MACE-MPA-0 (machine-learned potential) run on CrHfCN (P4/mmm) finished: stiffness matrix element C44 = 123.1 GPa, Poisson's ratio νH in the Hill approximation = 0.233, polycrystalline P-wave velocity = 6.635 km/s, polycrystalline transverse sound velocity = 3.917 km/s, Debye temperature from elastic wave velocities = 592.9 K
PBEsol run on orthorhombic AgCuIn2 (No. 25) finished: mean atomic volume = 18.7 Å³/atom
PBE+D3(BJ) run on 1T-tantalum(IV) selenide (No. 164) (remark: without LO-TO splitting) finished: highest Γ-point phonon frequency = 268 1/cm
PBEsol0 run on wurtzite mercuric telluride (No. 186) (remark: doubtful: the k-mesh, or the interpolation on it, may be too coarse) finished: calculated Eg (direct) = 0.617 eV [expt.: HgTe (F-43m): band gap = 0 eV (a semimetal, at an unstated temperature)]
LDA run on Ge2MnTe4, isolated sheet finished: formation energy from the elements = -0.03 eV/atom
MACE-MPA-0 (machine-learned potential) run on monoclinic Hf5NbC6 (No. 12), +2% equibiaxial strain in (001), other strain components zero finished: elastic strain energy = 21.03 meV/atom, average in-plane stress (σxx + σyy)/2 (tensile > 0) = 12.96 GPa
PBE+U run on cubic NaTl2FeF6 (No. 225) finished: mean atomic volume = 16.1 Å³/atom
HSE06@PBE run on cubic BAs (F-43m), +1% biaxial strain in the (001) plane, other dimensions held finished: calculated Eg (direct) = 3.929 eV [expt.: unstrained BAs (F-43m): smallest direct gap = 4.12 eV (298 K, ellipsometry)]
PBE run on tetragonal ZrSnSe4 (No. 115), under 3 GPa finished: cell parameter a = 4.587 angstrom, c lattice constant = 7.011 angstrom, mass density = 5.919 g/cm3, average nearest-neighbor distance ⟨dNN⟩ = 2.663 angstrom, shortest Sn–neighbor distance in the first coordination shell = 2.707 angstrom, distance from tin to the furthest atom in its first coordination sphere = 2.707 angstrom
PBEsol run on tetragonal Ge2SiN4 (No. 122), -1.2% (001) biaxial strain finished: mean atomic volume = 10.7 Å³/atom
PET-OMat-S (machine-learned potential) run on BaB6 (Pm-3m), +3% biaxial strain in the (111) plane, other dimensions held finished: elastic strain energy = 20.14 meV/atom, average in-plane stress (σxx + σyy)/2 (tensile > 0) = 9.255 GPa
MEAM (force field) run on tetragonal CoNiAl2 (No. 123), under 16 GPa (remark: doubtful: it relaxed to a cell whose proportions differ from the given one's by over 8%) finished: mean atomic volume = 10.9 Å³/atom
PET-MAD-S 1.6 (machine-learned potential) run on orthorhombic TaNbP2 (No. 44) finished: mean atomic volume = 15.9 Å³/atom
PBE run on rock-salt germanium monoselenide (No. 225) finished: cell parameter a = 5.660 angstrom, mass density = 5.554 g/cm3, average nearest-neighbor distance ⟨dNN⟩ = 2.830 angstrom [expt.: a = 5.73 Å (high-temperature cubic B1); GeSe (orthorhombic, Pnma): density = 5.6 g/cm³ (298 K)]
PET-OMAD-S (machine-learned potential) run on trigonal Cd3Zn3SSe5 (No. 156) finished: bulk modulus = 56 GPa
optB88-vdW run on cubic Ga4Sb3P (No. 215) finished: formation energy from the elements = -0.18 eV/atom